ScCd3AlO6 (R3m); HSE06 hybrid DFT; calculated smallest direct gap: 2.122 eV
CH3GeNO (Pnma), at 4 GPa; rVV10; electron effective mass: 0.74 m_e
Ba4NiAsO8 (Cmmm); r2SCAN meta-GGA; volume: 14.8 Å³/atom
FeCo2Ga (P4/mmm); OFR2 (remark: doubtful: it includes the strain energy of another functional's geometry); formation energy: -0.21 eV/atom [experiment: FeCo2Ga (Fm-3m): formation enthalpy -0.2674 eV/atom (powder, 298 K, high-temperature direct synthesis calorimetry)]
Rb2Si3Te5 (C2/m); HISS; calculated smallest direct gap: 0.605 eV; hole mass (harmonic mean over directions): 0.426 m_e
Ti2SnPtS8 (P2/m), -1% (001) biaxial strain; GFN1-xTB (tight binding) (remark: doubtful: it relaxed to a cell whose proportions differ from the given one's by over 8%); density of states within about 0.4 eV of the Fermi level: 0.562 states/eV per atom; energy relative to the unstrained cell: 1.152 meV/atom; mean in-plane stress, positive in tension: -1.290 GPa
PdWS2Se2 (C2/m); r2SCAN meta-GGA; density of states within about 0.2 eV of the Fermi level: 0.522 states/eV per atom
Sc2Zn (I4/mmm); MACE-MPA-0 (machine-learned potential); formation energy: -0.22 eV/atom
WNi5Al4 (P4/mmm), +3% (001) biaxial strain; v2-sregTM; calculated band gap: 0.00 eV
VGe2 (P6222); vdW-DF2; density of states within about 0.2 eV of the Fermi level: 0.629 states/eV per atom
AgHg2InSe4 (P1); DFT (PBEsol); energy relative to the I-42m order: 4.465 meV/atom
MoPt2Se3Te3 (P3m1); SCAN+rVV10; volume: 23.6 Å³/atom
spinel FeNi2S4; DFT (PBEsol); density: 5.047 g/cm³; mean distance to the nearest neighbour: 2.141 Å; lattice constant a: 9.258 Å; mean distance from the Ni site to its 6 nearest neighbours: 2.266 Å [experiment: density 4.79 g/cm³ (violarite, calculated from X-ray cell), a = 9.464 Å (cubic)]
ordered HgS0.25Te0.75 (P3m1); PET-OMat-S (machine-learned potential); lowest optical phonon at the zone centre (negative if imaginary): 17.58 cm⁻¹
In2B2N3As (R3m); DFT (PBEsol); formation energy: 0.03 eV/atom
MoOs3 (Pmmn), +1.5% (100) biaxial strain; HSE12s; density of states within about 0.2 eV of the Fermi level: 0.642 states/eV per atom; energy relative to the unstrained cell: 15.90 meV/atom; mean in-plane stress, positive in tension: 11.62 GPa
NbO2 (niobium dioxide) (Pbca); HSE06 hybrid DFT; calculated band gap: 0.00 eV [experiment: NbO2 (I41/a): band gap 0.88 eV]
C7H6N4S3 (P-1); rVV10 (remark: doubtful: the cell isn't fully relaxed); formation energy: 0.05 eV/atom
MnPd5 (Cmmm); DFT-LDA (remark: doubtful: it includes the strain energy of another functional's geometry); formation energy: -0.06 eV/atom
Rb4NaAgLi2Te4 (I-42m); r2SCAN meta-GGA; shear modulus (Hill average): 10.22 GPa; Young's modulus (Hill average): 26.20 GPa; elastic constant C11: 37.83 GPa; elastic constant C12: 7.86 GPa; elastic constant C13: 14.68 GPa
ordered InAs0.5P0.5 (P4/mmm), under +1.5% shear between [001] and [110]; PBEsol+SOC; density of states within about 0.2 eV of the Fermi level: 0.581 states/eV per atom
Fe3Ir (P63/mmc), +3% biaxial strain parallel to (0001), zero out-of-plane strain; vdW-DF3-opt2; density of states within about 0.2 eV of the Fermi level: 1.349 states/eV per atom
HfFeAl5 (P4/mmm), -2.4% (110) biaxial strain; r2SCAN meta-GGA (remark: doubtful: the average over energy may be far from the value at the Fermi level itself, and can even change the other way); density of states within about 0.2 eV of the Fermi level: 0.352 states/eV per atom
NbMoW2Ru4Co8 (I4mm); PBEsol+DMFT; largest lasting moment of a d shell in the paramagnet: 0.209 μB; largest instantaneous moment of a d shell: 1.766 μB; mass enhancement of the quasiparticles: 1.381